Calculations on SnSi4CGe4 (space group Cm) with SCAN yield a calculated band-gap energy of 0.0 eV.

With MEAM (force field), we obtain for hexagonal close-packed yttrium (biaxial ε_∥ = -1.2%, (0001) plane) a lowest optical phonon frequency at Γ (imaginary shown as negative) of 96.71 cm-1.

Calculations on marcasite FeTe2 (space group Pnnm) with TPSS yield an average volume per atom of 21 Å3/atom. As measured, it has a volume of 21.44 Å³/atom (diffraction).

Calculations on In₂Zr₃Ba₃C₂ (space group P-4m2, No. 115) with MACE-MPA-0 (machine-learned potential) yield a lowest optical phonon frequency at Γ (imaginary shown as negative) of -204.5 cm-1.

Calculations on Al₃Sn (space group Cmmm, No. 65) with PET-OMat-S (machine-learned potential) yield a lowest optical phonon frequency at Γ (imaginary shown as negative) of 53.36 cm-1.

With PET-OMAD-S (machine-learned potential), we obtain for Al₃Tl₃Zr₂ (space group P-4m2, No. 115) an average volume per atom of 20 Å3/atom.

With Tersoff (force field), we obtain for ordered Ge₀.₆₂₅Si₀.₃₇₅ (space group R3m, No. 160) ((0001) in-plane biaxial strain of +3%, no out-of-plane cell relaxation) a total energy per atom referenced to zero strain of 24.12 meV per atom and a mean in-plane stress (negative in compression) of 5.584 GPa.

With rSCAN, we obtain for PtPdNi2Ge4 (space group Pm) (remark: doubtful: it includes the strain energy of another functional's geometry) a formation energy of -0.4 eV/atom.

With PW91, we obtain for TiSi₃O₈ (space group P2/m, No. 10) an average volume per atom of 9 Å3/atom.

Calculations on ordered ZnSe₀.₄Te₀.₆ (space group C2/m, No. 12) with PET-OMAD-S (machine-learned potential) yield an average volume per atom of 21 Å3/atom.

With GGA-PBEsol, we obtain for ordered Sn₀.₅Ge₀.₂₅Si₀.₂₅O₂ (space group P2/m, No. 10) (biaxial ε_∥ = +1.5%, (001) plane) an average volume per atom of 11 Å3/atom.

With rev-vdW-DF2, we obtain for GeHfCSn (space group R3m, No. 160) an average volume per atom of 21 Å3/atom.

Calculations on a sheet of SnZnO2 with GGA-PBEsol (remark: doubtful) yield an electron affinity of 5.6 eV.

Calculations on AlCu (space group R-3m) with GGA-PBE yield an average volume per atom of 14 Å3/atom. When AlCu (C2/m) is measured, the volume is 14.03 Å³/atom (diffraction).

With GGA-PBE, we obtain for zinc metastannate (space group R3c, No. 161) (remark: doubtful) a directionally averaged hole effective mass (harmonic mean) of 2.433 m_0.

With r²SCAN+rVV10, we obtain for ordered Mg₀.₅Zn₀.₅SnO₃ (space group R3, No. 146) an average volume per atom of 11 Å3/atom.